Computed values

| Crystal | Space group | Theory | Calculated smallest valence-to-conduction band separation at the same k-point [eV] | experiment |
|---|---|---|---|---|
| CsSn$_2$Br$_5$ | I4/mcm | HSE06 hybrid DFT | 3.30 | optical gap = 3.3 eV (powder, diffuse reflectance) |